First-principles data

According to PET-OMat-S+D3(BJ) (machine-learned potential), SnHfO4 (Cmmm) has a softest optical mode frequency at q = 0 (negative if unstable) of 59.75 cm-1.

According to DFT (PBE), CaSe (Fm-3m) (constrained to the CaS lattice) (remark: without LO-TO splitting) has a top zone-centre optical mode of 219 cm-1. Experiment gives unstrained CaSe (Fm-3m) a highest zone-centre phonon of 168 cm⁻¹ (single crystal, infrared reflection).

At the r2SCAN meta-GGA level, CoPt₂NiSi₄ (Pm) (ε_biax = -3% in the (010) plane, all other strains zero) shows an average in-plane stress (σ_xx + σ_yy)/2 (tensile > 0) of -15.17 GPa.

At the PBE0 level, KCuTiN₂ (P-4m2) (ε_biax = +1% in the (001) plane, all other strains zero) shows a calculated minimum direct energy gap of 2.999 eV.

At the rev-vdW-DF2 level, h-BN (P6₃/mmc) (+0.5% biaxial strain parallel to (0001)) shows a CBM effective mass of 0.52 m_0.

At the DFT (PBE) level, ScZrTaV (Pmm2) shows a DOS within ~0.2 eV of E_F of 1.071 states/eV per atom and an average Fermi velocity of 3.041 10⁵ m/s.

According to PBEsol+SOC, LiRuGa₂ (Fm-3m) has a DOS within ~0.2 eV of E_F of 0.409 states/eV per atom and an average Fermi velocity of 7.063 10⁵ m/s.

At the HSEsol+SOC level, rock-salt NaF (Fm-3m) shows a calculated E_g of 8.37 eV. Measurements on it find a band gap of 11.0 eV.

According to DFT (PBE), SnPbSi₆ (R3m) (-1.5% biaxial strain parallel to (0001)) has a volume of 23.7 A^3/atom.

At the DFT (PBEsol) level, CoPt2Ni (P3m1) (-1.5% biaxial strain in the (0001) plane) shows a lattice parameter a of 2.624 Å, a lattice parameter c of 8.629 Å, a mass density of 16.39 g/cm^3, a nearest-neighbor distance averaged over all atoms of 2.510 Å, a shortest Pt–neighbor distance in the first coordination shell of 2.605 Å and a longest Pt bond length in the first coordination shell of 2.914 Å.

At the PBE+D3(BJ) level, Janus SnSSe shows a volume of 24.0 A^3/atom.

According to PET-OMat-S (machine-learned potential), AlB₃P₄ (Imm2) (remark: doubtful: it includes the strain energy of another functional's geometry) has a ΔE_f of 0.23 eV/atom.